Computed values

Calculations on Ti2MnPt2CuIn2 [P-4m2] (on the lattice of Ti2MnPt2CuAl2) with HSEsol yield a calculated bandgap of 0.00 eV.
With SevenNet-0 (machine-learned potential), we obtain for Fe4AuGeC2 [P-6m2] (remark: without LO-TO splitting) a maximum zone-center phonon frequency (no LO-TO splitting) of 550 1/cm.
With r²SCANh, we obtain for Pb2Cd2SnS5 [I4mm] a calculated bandgap of 0.75 eV.
With HSE03, we obtain for MnWN2 [P63/mmc] a net magnetic moment μ of 1.23 μB/atom.
Calculations on C16H12N2O8PtS4 [P-1] (pressure: 2 GPa) with DFT-LDA yield an effective mass of electrons of 1.11 m0.
Calculations on InGaAsSb [Pmmn] (keeping the InAlAsSb lattice) with r²SCAN (remark: doubtful) yield a density of states N(E) averaged over approximately EF ± 0.2 eV of 0.374 states/eV per atom.
With TASK, we obtain for CuHgInTe3 [Cm] (remark: doubtful: the gap is so narrow that the bands may be inverted) an effective mass of electrons of 0.04 m0.
As measured, C8H6Br4 (P-1) at ambient pressure has a volume of 14.70 Å³/atom (100 K, diffraction). With DFT-LDA, we obtain for C8H6Br4 [P-1] (pressure: 4 GPa) a volume of 11.3 Å³ per atom.
Calculations on Ag4Al5 [P-1] with MACE-MPA-0 (machine-learned potential) yield an arithmetic mean of the Voigt and Reuss shear moduli of 19.58 GPa, a Young's modulus (Voigt–Reuss–Hill average) of 54.25 GPa, an isotropic Poisson ratio (VRH) of 0.385, a speed of sound (longitudinal, polycrystalline) of 4.086 km/s, a transverse wave speed cT in a polycrystalline solid of 1.766 km/s and a ΘD (elastic) of 232.7 K.
With GGA-PBEsol, we obtain for Nb2P [Pnma] a theoretical density of 7.761 g cm⁻³, an average nearest-neighbor distance of 2.514 angstrom, an a-axis length of 6.630 angstrom, a unit cell dimension b of 3.425 angstrom, a lattice constant c of 8.171 angstrom and a mean distance between the Nb site and its first-shell neighbors of 2.892 angstrom.
Calculations on NaC9H7O7 [P-1] ([001] axis strained uniaxially by -0.5%) with r²SCAN+D3(BJ) yield a lowest zone-centre optic mode frequency (negative when imaginary) of 56.72 1/cm, an ε∞ (isotropic average) of 2.680 and a static refractive index n(0) averaged over directions of 1.637.
When CoFe (phase not stated) is measured, the band gap is 0 eV (metallic, no gap). With HSE, we obtain for CoFe [P-3m1] a calculated bandgap of 0.00 eV.